Simulation summary

| formula | space group | case | functional | remark | result | expt. |
|---|---|---|---|---|---|---|
| Al₃MoZr₄ | I4/mmm | - | PET-OMat-S (machine-learned potential) | - | elastic constant C44 85.30 GPa; Poisson's ratio (Hill average) 0.369; longitudinal speed of sound in a polycrystal 5.123 km/s; transverse speed of sound in a polycrystal 2.333 km/s; elastic Debye temperature 292.3 K | - |
| AlAu₄Sc | F4̄3m | - | LDA | - | volume 18.0 Å³/atom | - |
| ZnHg₃SeTe₃ | Pmm2 | (001) biaxial strain, ε = +2.4% | HISS | - | calculated smallest direct gap 0.570 eV; energy relative to the unstrained cell 6.635 meV/atom; mean in-plane stress, positive in tension 1.351 GPa | - |
| Hg₂CdZnTe₄ | P4̄2m | - | HISS | - | calculated smallest direct gap 1.106 eV | - |
| ZrCu2Sn2 | I4/mmm | - | HSE06 | - | bulk modulus 100 GPa | - |
| ThHfCl₈ | I4̄m2 | (110) biaxial strain, ε = +1% | GAM | - | mean electronic relative permittivity 3.938; long-wavelength refractive index (mean over directions) 1.984 | - |
| AlGa₃P₂Sb₂ | R3m | +1.2% strain applied along the [112̄0] axis | PBEsol | - | lowest optical phonon at the zone centre (negative if imaginary) 38.59 cm⁻¹ | - |
| RhLiTe₂ | R3̄m | - | PET-MAD-S 1.6 (machine-learned potential) | without LO-TO splitting | top optical phonon 205 cm-1 | - |
| ordered HfS₁.₂₅Te₀.₇₅ | Pm | +0.8% strain applied along the [100] axis | rVV10 | - | volume 26.5 Å³/atom | - |
| In₃AlNP₃ | Cm | under +2.4% shear between [100] and [010] | PBEsol | - | energy relative to the unstrained cell 1.103 meV/atom; shear stress 0.699 GPa | - |
| Na3HCl2 | P-3m1 | - | PBEsol | - | volume 19.6 Å³/atom | - |
| CuRbCs₄O₂S | P4/mmm | - | r²SCAN+D4 | doubtful | mean electronic relative permittivity 3.275; long-wavelength refractive index (mean over directions) 1.810 | - |
| KCsH₂I₄ | I422 | P = 2 GPa | r2SCAN | without LO-TO splitting | top optical phonon 849 cm-1 | - |
| InAl3P2SbAs | Amm2 | - | LDA | - | shear modulus (Hill average) 35.12 GPa; Young's modulus (Hill average) 90.31 GPa; highest zone-centre vibration of the computed cell 395.6 cm⁻¹; energy of mixing from InAl3P2As2 and InAl3P2Sb2 in the Amm2 structure 26.65 meV/atom; Poisson's ratio (Hill average) 0.286; Vickers hardness (empirical estimate) 5.303 GPa | - |
| β-divanadium hydride | C2/m | - | HSE06 | - | density of states within about 0.2 eV of the Fermi level 0.466 states/eV per atom; mean Fermi velocity 4.971 10⁵ m/s | - |
| Ca₂SrNAs | P4/mmm | - | PBEsol | - | calculated smallest direct gap 0.228 eV | - |
| Mo₂Ti | Cmcm | - | PBEsol | - | lowest optical phonon at the zone centre (negative if imaginary) 136.0 cm⁻¹; electron-phonon coupling constant λ 0.446; electrons' mean free path at 300 K 6.636 nm | - |
| ordered In₀.₅Ga₀.₅ | Fd3̄m | - | LDA | - | volume 21.2 Å³/atom | - |
| titanium digermanide | P6₂22 | - | r²SCAN+SOC | - | volume 15.8 Å³/atom | TiGe2 (Fddd): volume 15.97 Å³/atom (diffraction) |
| VNa₂KSe₄ | I4̄2m | - | r²SCAN+D3(BJ) | - | mean electron mass 1.08 m_e | - |
| Ti₃NbCN₃ | P3m1 | - | r2SCAN | doubtful: two programs disagree under PBEsol | density of states within about 0.2 eV of the Fermi level 0.396 states/eV per atom | - |
| Al₂YSc₂N₅ | R3m | (0001) biaxial strain, ε = +3% | PBEsol | - | lowest optical phonon at the zone centre (negative if imaginary) 109.0 cm⁻¹ | - |
| Mg₃PbSeTe₃ | Pmm2 | - | PET-MAD-S 1.6 (machine-learned potential) | - | volume 35.0 Å³/atom | - |
| magnesium metaborate | C2/c | - | RPA@r²SCAN | - | energy of formation -2.79 eV/atom | - |
| IrHf₂Mg | Fm3̄m | - | r2SCAN | - | density of states within about 0.2 eV of the Fermi level 0.858 states/eV per atom; mean Fermi velocity 2.698 10⁵ m/s; Drude plasma energy (mean over directions) 3.423 eV; resistivity times mean free path, ρλ (mean over directions) 12.69 10⁻¹⁶ Ω m² | - |
| BaGeF6 | R-3m | - | HSE06 | - | density 4.780 g/cm³; mean distance to the nearest neighbour 1.930 Å; lattice constant a 7.379 Å; lattice constant c 7.160 Å; mean distance from the Ge site to its 6 nearest neighbours 1.803 Å | density 4.56 g/cm³, a = 7.3, c = 7.11 Å (BaSiF6 type) |
| Mg4Cd2TeSe5 | P1 | -1% uniaxial strain along [001] | HSE06 | - | calculated smallest direct gap 2.673 eV | - |
| Sn₅SSe₂Te₂ | R3m | - | vdW-DF2 | - | energy of formation -0.43 eV/atom | - |
| Zn₃Cd₂S₃Se₂ | R3m | - | r2SCAN | without LO-TO splitting | top optical phonon 335 cm-1 | - |
| AlScSr₂O₆ | Fm3̄m | - | HSE06 | - | density of states within about 0.2 eV of the Fermi level 0.479 states/eV per atom | - |
| Sn₂CaSe₃ | Immm | under +0.75% shear between [001] and [010] | LDA | - | calculated band gap 0.37 eV | - |
| PtRu₂Ta | I4̄m2 | - | PBEsol | - | resistivity times mean free path, ρλ (mean over directions) 11.59 10⁻¹⁶ Ω m²; resistivity times mean free path, ρλ (in the basal plane) 11.13 10⁻¹⁶ Ω m²; resistivity times mean free path, ρλ (along c) 12.64 10⁻¹⁶ Ω m²; Poisson's ratio (Hill average) 0.263; longitudinal speed of sound in a polycrystal 5.711 km/s; transverse speed of sound in a polycrystal 3.240 km/s | - |